Computed values

DFT-r2SCAN predicts that Hf3CoAl3Si2 (P-62m) has a log moment slope with log volume of 1.75 and a hydrostatic bulk modulus of 143 GPa.

DFT-r2SCAN predicts that B19 TiAu martensite has a log moment slope with log volume of 0.98 and a hydrostatic bulk modulus of 145 GPa.

DFT-r2SCAN predicts that Co4AgAl5 (P4/mmm) has a log moment slope with log volume of 2.76 and a hydrostatic bulk modulus of 154 GPa.

DFT-r2SCAN predicts that Ti10GaSb5 (I422) has a log moment slope with log volume of 5.70 and a hydrostatic bulk modulus of 123 GPa.

DFT-r2SCAN predicts that MgPtTaO6 (P42nm) has a log moment slope with log volume of 0.34 and a hydrostatic bulk modulus of 196 GPa.

DFT-r2SCAN predicts that Fe2CoPt6 (Fmmm) has a log moment slope with log volume of 0.38 and a hydrostatic bulk modulus of 232 GPa.

DFT-r2SCAN gives TiMn3Pt12 (P4/mmm) a log moment slope with log volume of 0.47 and a hydrostatic bulk modulus of 233 GPa.

Measurements on EuB6 (Pm-3m) find a bulk modulus of 141 GPa. DFT-r2SCAN predicts that EuB6 (Pm-3m) has a log moment slope with log volume of 0.07 and a hydrostatic bulk modulus of 157 GPa.

DFT-r2SCAN predicts that Mg4TiIn5 (P4/mmm) has a log moment slope with log volume of 1.64 and a hydrostatic bulk modulus of 54.4 GPa.

DFT-r2SCAN predicts that AgCr2S4 (Fd-3m) has a log moment slope with log volume of 0.65 and a hydrostatic bulk modulus of 86.8 GPa.

DFT-r2SCAN gives CrFe2CoP2 (Pmc21) a log moment slope with log volume of 2.30 and a hydrostatic bulk modulus of 148 GPa.

DFT-r2SCAN predicts that Y2FeC4 (Ibam) has a log moment slope with log volume of 3.94 and a hydrostatic bulk modulus of 147 GPa.

r2SCAN+U predicts that Mn2Ti3V(PO4)6 (P1) has a log moment slope with log volume of 0.09 and a hydrostatic bulk modulus of 136 GPa.

DFT-r2SCAN gives Ti2InSn (P4/mmm) a log moment slope with log volume of 2.92 and a hydrostatic bulk modulus of 91.3 GPa.

DFT-r2SCAN gives FePt9Zn2 (P4/mmm) a log moment slope with log volume of 0.65 and a hydrostatic bulk modulus of 240 GPa.

DFT-r2SCAN gives LaAgCu2F8 (I-4) a log moment slope with log volume of -0.14 and a hydrostatic bulk modulus of 38.2 GPa.

r2SCAN+U predicts that Ca2Ta2VO8 (C2/c) has a log moment slope with log volume of 0.24 and a hydrostatic bulk modulus of 123 GPa.

DFT-r2SCAN gives Fe2NiZnN (Cmmm) a log moment slope with log volume of 0.92 and a hydrostatic bulk modulus of 180 GPa.

DFT-r2SCAN predicts that MoFe5 (F-43m) has a log moment slope with log volume of 1.22 and a hydrostatic bulk modulus of 150 GPa.

DFT-r2SCAN gives Fe3NiIr2 (Cmmm) a log moment slope with log volume of 0.67 and a hydrostatic bulk modulus of 225 GPa.

DFT-r2SCAN predicts that TiWCo4 (F-43m) has a log moment slope with log volume of 1.13 and a hydrostatic bulk modulus of 224 GPa.

DFT-r2SCAN predicts that Y2CoPt (Pmc2_1) has a log moment slope with log volume of 1.35 and a hydrostatic bulk modulus of 83.0 GPa.

r2SCAN+U predicts that La2BiNiO6 (P2_1/c) has a log moment slope with log volume of 0.49 and a hydrostatic bulk modulus of 142 GPa.

r2SCAN+U predicts that MgGe2VO6 (P21/c) has a log moment slope with log volume of 0.17 and a hydrostatic bulk modulus of 121 GPa.